{"compound": "ZnBa₂TeO₆", "space_group": "Fm3̄m, no. 225", "method": "DFT (PBEsol)", "a-axis lattice constant [Å]": 8.142}
{"compound": "W₂Te₃S", "space_group": "Cm, no. 8", "method": "rev-vdW-DF2", "cell volume per atom [Å3/atom]": 24.2}
{"compound": "ScInN2", "space_group": "P4/mmm", "system": "(110) surface, 9.2 Å film", "method": "DFT (LDA)", "ionization energy [eV]": 4.02}
{"compound": "SrSi₂", "system": "slab model of the (112̄0) surface, about 10 Å thick", "method": "DFT (PBE)", "E_vac − E_F [eV]": 3.48}
{"compound": "MgCd3ZnTe5", "space_group": "Cm", "system": "neutral Cd vacancy (site 2 of 3), 30-atom cell", "method": "DFT (PBEsol)", "average outward movement of the atoms coordinating the defect site [Å]": -0.303, "displacement d_max of the most displaced host atom [Å]": 0.337}
{"compound": "InTa₄Te₄Se₄(001) surface", "space_group": "F4̄3m, no. 216", "system": "5.6 Å film", "method": "DFT (PBEsol)", "remark": "doubtful: it includes the strain energy of another functional's geometry", "surface energy [J/m2]": 0.44}
{"compound": "CdTeMoO₆", "space_group": "P4̄2₁m, no. 113", "system": "ultrathin sheet, 2 layers", "lab value": "bulk CdTeMoO6 (tetragonal, P-421m): band gap 3.59 eV", "method": "PBE0@PBE", "computed E_g [eV]": 5.21}
{"compound": "SnGeCr₂Te₆", "system": "ultrathin sheet", "method": "DFT (PBE)", "maximum atom-resolved spin moment [μB]": 2.988}
{"compound": "Cd4Zn2TeS5", "space_group": "C2", "method": "DFT (r2SCAN)", "computed E_g [eV]": 1.45}
{"compound": "PdPtSi₂(100) surface", "space_group": "Pmn2₁, no. 31", "system": "8.8 Å film", "method": "DFT (PBEsol)", "surface energy [J/m2]": 1.68}
{"compound": "ZnCd₂MgSe₄", "space_group": "I4̄, no. 82", "method": "DFT (PBEsol)", "bulk elastic modulus [GPa]": 54}
{"compound": "Si₂CN₄", "space_group": "Aea2, no. 41", "method": "DFT (PBEsol)", "cell volume per atom [Å3/atom]": 13.4}
{"compound": "AuPd", "space_group": "R3̄m, no. 166", "system": "under +0.8% of biaxial strain in the (0001) plane ({111} on the underlying cubic axes)", "method": "DFT (PBEsol)", "remark": "doubtful", "DOS within ~0.4 eV of E_F [states/eV per atom]": 0.680}
{"compound": "MoWO₄", "space_group": "Cm, no. 8", "system": "ultrathin sheet, 1 layer", "method": "DFT (LDA)", "electron affinity χ [eV]": 5.63}
{"compound": "NbCu₃Se₂S₂", "space_group": "Cmm2, no. 35", "method": "r2SCAN+D3(BJ)-ATM", "hole conductivity effective mass (directional harmonic mean) [m_0]": 0.661, "max. Γ phonon freq. (computed cell) [1/cm]": 423.4, "alloy formation enthalpy from the P4̄3m parent compounds Cu₃NbS₄ and Cu₃NbSe₄ [meV atom⁻¹]": -3.283}
{"compound": "Cd₃SeTe₂(010) surface", "space_group": "Imm2, no. 44", "system": "20.6 Å film", "method": "DFT (PBE)", "surface energy [J/m2]": 0.20}
{"compound": "TaAs₂(100) surface", "space_group": "C2/m, no. 12", "system": "8.1 Å film", "method": "hybrid DFT (HSE06)", "computed E_g [eV]": 0.00}
{"compound": "rutile SnO₂(001) surface", "space_group": "P4₂/mnm, no. 136", "system": "9.7 Å film", "lab value": "SnO2 (rutile, P42/mnm): ionisation energy 8.5 eV", "method": "HSE06@PBE", "ionization energy [eV]": 7.88}
{"compound": "Ag₂GeS₃(100) surface", "space_group": "Cmc2₁, no. 36", "system": "11.7 Å film", "method": "DFT (PBEsol)", "surface energy [J/m2]": 0.16}
{"compound": "t-ZrO₂(100) surface", "system": "7.2 Å film", "lab value": "bulk ZrO2 (tetragonal, P42/nmc): band gap 5.8 eV", "method": "GLLB-SC", "computed E_g [eV]": 6.41}
{"compound": "LiAg2Cd", "space_group": "Fm-3m", "system": "(110) surface, 4.7 Å film", "method": "r2SCAN+D3(BJ)", "remark": "doubtful", "DOS within ~0.2 eV of E_F [states/eV per atom]": 0.367}
{"compound": "Sn2S3Se", "space_group": "P3m1", "system": "neutral S vacancy (site 1 of 3), 24-atom cell", "method": "PBEsol+D3(BJ)", "computed largest energy gap near the Fermi level [eV]": 0.327, "computed energy separation between the highest filled and lowest empty states [eV]": 0.327}
{"compound": "As2S3", "space_group": "C2/m", "lab value": "As2S3 (P21/c): volume 23.38 Å³/atom (diffraction)", "method": "PBE+D3(BJ)", "cell volume per atom [Å3/atom]": 20.5}
{"compound": "WC-type WN", "system": "point defect O(N), under +0.8% of biaxial strain in the (0001) plane, 12.5% O", "method": "DFT (LDA)", "DOS within ~0.4 eV of E_F [states/eV per atom]": 0.486}